wurtzite AlSb was studied in WC, where its volume equals 30 Å³ per atom. In experiments on AlSb (F-43m), the volume is 28.86 Å³/atom (diffraction).